First-principles data

Calculations on kesterite Cu2ZnSnSe4 in I-4 (-2% uniaxial strain along [001]) with PET-OMAD-S (machine-learned potential) yield a lattice thermal conductivity (κxx + κyy + κzz)/3 at 300 K of 6.219 W m⁻¹ K⁻¹, a phonon thermal conductivity κph in the plane normal to c at 300 K of 6.241 W m⁻¹ K⁻¹, a κL along the c axis at 300 K of 6.177 W m⁻¹ K⁻¹ and a mean κ_lat of the monoisotopic crystal at T = 300 K of 6.298 W m⁻¹ K⁻¹. Measurements on Cu2ZnSnSe4 (I-4) find a thermal conductivity of 3.75 W/(m K) (at slightly above 300 K, on a pressed powder). Measurements on unstrained Cu2ZnSnSe4 (I-4) find a thermal conductivity of 3.3 W/(m K) (300 K).

With r2SCAN, we obtain for ordered TlOCl₀.₅I₀.₅ in No. 25 (ε_biax = +2.4% in the (001) plane) (remark: doubtful: the gap is so narrow that the bands may be crossed or inverted) a theoretical energy band gap of 0.13 eV.

With optB88-vdW, we obtain for HfTi₄ZrN₆ in No. 156 (remark: doubtful: it includes the strain energy of another functional's geometry) a formation energy of -1.92 eV/atom.

Calculations on Ba2CuO3 in Immm (-0.75% biaxial strain in the (001) plane) with MACE-MPA-0 (machine-learned potential) yield a total energy per atom referenced to zero strain of 0.846 meV atom⁻¹ and a ⟨σ∥⟩ (tension positive) of -1.048 GPa.

Calculations on IrRhAgGa in F-43m with HSE06 yield a stiffness matrix element C44 of 77.52 GPa, a VRH Poisson's ratio of 0.378, a polycrystalline longitudinal sound velocity of 4.573 km/s, a speed of sound (shear waves, polycrystal) of 2.025 km/s and an elastic-constant Debye temperature TD of 278.4 K.

With LDA, we obtain for ordered In₀.₅Al₀.₅Se in No. 62 a formation energy of -0.57 eV/atom.

Calculations on PtNb₂Zr in No. 131 with HSE06 yield a theoretical energy band gap of 0.00 eV.

Calculations on CaAl2C2 in P-3m1 with r2SCAN yield an electron effective mass m* of 0.39 m0.